{"compound": "ordered Sn0.5Ge0.5C7", "space_group": "P-42m", "method": "PET-OMat-S (machine-learned potential)", "lowest optical phonon at the zone centre (negative if imaginary) [cm⁻¹]": 199.9}
{"compound": "ordered SnCdSe1.5Te0.5", "space_group": "Pmmm", "system": "(001) in-plane biaxial strain of +2.25%", "method": "LDA", "density of states within about 0.2 eV of the Fermi level [states/eV per atom]": 0.199}
{"compound": "Al2SeS", "system": "sheet", "method": "PBE", "remark": "doubtful", "electron affinity [eV]": 4.2}
{"compound": "HfSSe", "system": "sheet", "method": "r2SCAN", "electron affinity [eV]": 5.1}
{"compound": "BePbN2", "space_group": "P-6m2", "method": "WC", "mean Fermi velocity [10⁵ m/s]": 2.171}
{"compound": "ordered Sc0.5Ga0.5N", "space_group": "Pmc2_1", "method": "LDA", "remark": "doubtful: it includes the strain energy of another functional's geometry", "formation energy [eV per atom]": -1.5}
{"compound": "ordered Ga0.25In0.75N", "space_group": "P3m1", "method": "PBEsol", "volume [Å³ per atom]": 14}
{"compound": "monoclinic K2SnBr6", "system": "(001) in-plane biaxial strain of -0.5%", "method": "SevenNet-l3i5 (machine-learned potential)", "remark": "doubtful: it relaxed to a cell whose proportions differ from the given one's by over 8%", "volume [Å³ per atom]": 37}
{"compound": "cubic BaSnO3", "system": "under uniaxial strain of -1.5% in the [001] direction", "measured": "unstrained BaSnO3 (Pm-3m): smallest direct gap 3.5 eV (single crystal, onset of direct absorption, approximate, ellipsometry)", "method": "PBE0@PBE", "calculated smallest direct gap [eV]": 3.257}
{"compound": "ordered Mg0.2Zn0.8O", "space_group": "C2/m", "system": "under uniaxial strain of +0.75% in the [001] direction", "measured": "Mg0.2Zn0.8O (wurtzite, P63mc): band gap 3.58 eV (film, 300 K, UV-Vis transmittance and reflectance)", "method": "r2SCAN+D4", "calculated band gap [eV]": 2.1}
{"compound": "PbZnTe2", "space_group": "I4/mcm", "system": "external pressure of 4 GPa", "method": "LDA", "volume [Å³ per atom]": 25}
{"compound": "YIn2AlN4", "space_group": "I-4m2", "method": "PBE", "density [g/cm³]": 6.644, "mean distance to the nearest neighbour [Å]": 2.178, "lattice constant a [Å]": 4.683, "lattice constant c [Å]": 9.153, "mean distance from the In site to its 6 nearest neighbours [Å]": 2.366}
{"compound": "BaTiO2S", "space_group": "P4/mmm", "system": "at 2.5 GPa", "method": "PBEsol", "change in volume [%]": -1.937}
{"compound": "YNiC2", "space_group": "Amm2", "method": "PET-OMat-S (machine-learned potential)", "volume [Å³ per atom]": 12}
{"compound": "Y2Pb2O7", "space_group": "Fd-3m", "method": "r2SCAN", "formation energy [eV per atom]": -2.0}
{"compound": "PbSrZr2O6", "space_group": "Amm2", "method": "mBJ", "mean electron effective mass [electron masses]": 0.82}
{"compound": "cubic perovskite KCrF3", "system": "external pressure of 8 GPa", "measured": "KCrF3 (C2/m): ordered moment 3.34 μB (for Cr, at 10 K, by neutron diffraction, on a polycrystal)", "method": "LDA", "density of states within about 0.2 eV of the Fermi level [states/eV per atom]": 0.165, "spin polarisation near the Fermi level [%]": 99.99, "largest spin moment on one atom [μB]": 3.705}
{"compound": "In2AlN3", "space_group": "P-3m1", "method": "PBEsol", "mean electron effective mass [electron masses]": 0.14}
{"compound": "strontiofluorite (SrF2)", "system": "(110) in-plane biaxial strain of -1.2%", "measured": "unstrained SrF2 (fluorite, Fm-3m): electronic permittivity 2.07", "method": "PBEsol", "lowest optical phonon at the zone centre (negative if imaginary) [cm⁻¹]": 217.3, "mean electronic relative permittivity": 2.291}
{"compound": "Li16Nb2N8O", "space_group": "R-3", "system": "(0001) in-plane biaxial strain of +1.6%", "method": "PBE", "energy relative to the unstrained cell [meV/atom]": 2.114, "mean in-plane stress, positive in tension [GPa]": 2.393}
{"compound": "ordered ZnSe0.5Te0.5", "space_group": "P-4m2", "measured": "ZnSe0.5Te0.5 (alloy, F-43m): band gap 2.12 eV", "method": "GW (G₀W₀@PBE)", "calculated smallest direct gap [eV]": 1.805}
{"compound": "AuIn2Sn2Sb", "space_group": "R3m", "system": "ε_biax = +2.4% in the (0001) plane, all other strains zero", "method": "rev-vdW-DF2", "calculated band gap [eV]": 0.0}
{"compound": "WMo3S8", "space_group": "Imm2", "system": "+1% biaxial strain in the (010) plane", "method": "PBE+D3(BJ)", "remark": "doubtful", "mean electron effective mass [electron masses]": 0.62}
{"compound": "SnPBr", "space_group": "P3m1", "method": "rVV10", "remark": "doubtful: the cell is unstable against strain in DFT", "elastic constant C11 [GPa]": 36.88, "elastic constant C12 [GPa]": 68.51, "elastic constant C13 [GPa]": 18.24, "elastic constant C33 [GPa]": 33.07, "elastic constant C44 [GPa]": -21.23}
{"compound": "As3Sb", "space_group": "Pm", "system": "under uniaxial strain of +1.6% in the [001] direction", "method": "PBEsol", "longest distance from Sb to its first shell of neighbours [Å]": 3.101, "mean transverse strain [%]": -0.081}
{"compound": "Co", "space_group": "Fd-3m", "measured": "Co (P63/mmc): band gap 0 eV (a metal, no gap)", "method": "LDA", "calculated band gap [eV]": 0.0}
{"compound": "AgYF2I2", "space_group": "R3m", "system": "in the NaYF2I2 lattice", "method": "PBE+D3(BJ)", "mean distance to the nearest neighbour [Å]": 2.501, "mean distance from the Ag site to its 6 nearest neighbours [Å]": 2.882}
{"compound": "zinc blende ZnS", "space_group": "F-43m", "system": "(001) in-plane biaxial strain of +0.5%", "measured": "unstrained ZnS (F-43m): highest zone-centre phonon 276.9 cm⁻¹ (inelastic neutron scattering at room temperature)", "method": "PBEsol", "remark": "without LO-TO splitting", "highest zone-center phonon frequency [cm⁻¹]": 280}
{"compound": "Ca2Sb", "space_group": "I4/mmm", "method": "PBE+D3", "remark": "doubtful: it includes the strain energy of another functional's geometry", "formation energy [eV per atom]": -1.0}
{"compound": "GaAlAs2", "space_group": "P3m1", "method": "GFN1-xTB (tight binding)", "bulk modulus [GPa]": 61}
{"compound": "ordered GeS0.25Te0.75", "space_group": "Pm", "system": "(010) in-plane biaxial strain of +3%", "method": "rev-vdW-DF2", "volume [Å³ per atom]": 28}
{"compound": "ZrWSi", "space_group": "Ima2", "method": "MS2", "remark": "doubtful: it includes the strain energy of another functional's geometry", "formation energy [eV per atom]": -0.3}